Simulation summary

When YSc₄AlGaN₇ (Cm, No. 8) is calculated with SevenNet-0 (machine-learned potential), the formation energy is -1.49 eV/atom.

We ran HSE06@PBE on the (001) facet of beta-platinum(II) iodide (10.2 Å thick film) and found that its electron affinity is 5.15 eV.

We ran PET-MAD-S 1.6 (machine-learned potential) on the (010) facet of Ta-W compound TaW (Cmmm, No. 65) (9.3 Å thick film) and found that its surface energy is 2.92 J/m2.

We ran SevenNet-l3i5 (machine-learned potential) on the Mn-Co-Pt-Ni compound MnCoPtNi (Pmm2, No. 25) and found that its volume is 12.7 Å³/atom.

When the (101̄0) facet of Mg-Pb compound Mg₅Pb (P6̄2m, No. 189) (4.8 Å thick film) is calculated with PBEsol (remark: doubtful), the density of states within about 0.2 eV of the Fermi level is 0.452 states/eV per atom.

When a sheet of PdTa₂S₅Se (Cm, No. 8) (2-layer) is calculated with LDA, the cleavage energy is 0.37 J/m2.

Experiment gives Al2O3 (phase not stated) a mean surface energy of 0.905 J/m² (polycrystal). We ran r²SCAN on the (0001) facet of alumina (P3₁21, No. 152) (8.3 Å thick film) (remark: doubtful: it includes the strain energy of another functional's geometry) and found that its surface energy is 1.60 J/m2.

We ran revTPSS on the (111) facet of vacancy-ordered double perovskite cesium tellurium chloride (Fm3̄m, No. 225) (18.1 Å thick film) and found that its calculated smallest direct gap is 2.852 eV.

We ran SCAN on a neutral Si-on-Pt antisite in orthorhombic PtSi (Pnma) (32-atom cell, Si-rich) (remark: doubtful: it includes the strain energy of another functional's geometry) and found that its formation energy is 1.76 eV.

When Ba substituting for Cs in CsKH2 (R-3m) (1 in 7) is calculated with PBEsol, the lattice constant a is 4.163 Å, the lattice constant c is 20.56 Å, the mean distance from the doped site to its 6 nearest neighbours is 2.732 Å and the change in volume per atom is -1.504 %.

Experimentally, MgO (Fm-3m) has a band gap of 7.8 eV. When rock-salt magnesium oxide is calculated with PBE0@PBE, the calculated band gap is 6.92 eV.

We ran revPBE on the (11-20) surface of B2NP (R3m) (5.8 Å film) (remark: doubtful: it includes the strain energy of another functional's geometry) and found that its surface energy is -0.14 J/m2.

When the (112̄0) facet of Ge₂SbAuTe₅ (P3m1, No. 156) (6.5 Å thick film) is calculated with PBE, the electron affinity is 4.37 eV.

We ran rSCAN on RbKAl₂F₈ (rubidium potassium aluminum fluoride) (Cmmm, No. 65) (remark: doubtful: it includes the strain energy of another functional's geometry) and found that its energy of mixing from KAlF4 and RbAlF4 in the P4/mbm structure is 1.537 meV/atom.

We ran PBE on the (010) facet of zirconium germanate (Cmmm, No. 65) (10.1 Å thick film) and found that its calculated smallest direct gap is 0.724 eV.

In the lab, SnSe (Pnma) shows a band gap of 0.98 eV (orthorhombic layered, 80 K, optical absorption). When alpha-tin selenide is calculated with rVV10 (remark: doubtful), the calculated band gap is 0.76 eV.

We ran PBE on the neutral H interstitial in HfZrCN (P4/mmm, No. 123) (32-atom host supercell) and found that its largest shift of a host atom is 0.105 Å.

We ran PBE on a substitutional Ag impurity at the Mg site in ordered Mg₀.₇₅Zn₀.₂₅Te (P4̄3m, No. 215) (on 1 of 12 sublattice sites) (remark: doubtful) and found that its net spin moment of the cell is 0.190 μB and its largest spin moment on one atom is 0.018 μB.

When SnIn₂GeO₆ (R3, No. 146) is calculated with LAK (remark: doubtful: it includes the strain energy of another functional's geometry), the formation energy is -1.70 eV/atom.

We ran r²SCAN on A15 Nb₃Ga and found that its density of states within about 0.4 eV of the Fermi level is 1.212 states/eV per atom.

When Sc₂AlGaO₆ (scandium aluminum gallium oxide) (R3, No. 146) is calculated with HSEsol (remark: doubtful: it includes the strain energy of another functional's geometry), the energy of mixing from ScAlO3 and ScGaO3 in the R32 structure is -2.169 meV/atom.

We ran r²SCAN on the (110) facet of Pt-Ni-Cu-Al compound PtNiCuAl₃ (P4mm, No. 99) (6.3 Å thick film) and found that its mean distance to the nearest neighbour is 2.510 Å, its distance between the film's outermost nuclei is 4.498 Å and its shortest distance between two atoms is 2.392 Å.

We ran PBE on the (110) facet of InGa₂P₃ (indium gallium phosphide) (Cmc2₁, No. 36) (11.7 Å thick film) and found that its surface energy is 0.57 J/m2.

When the (112̄0) facet of CuPt-ordered Ga₀.₅Al₀.₅As (R3m, No. 160) (4.1 Å thick film) is calculated with PBE, the calculated band gap is 1.76 eV.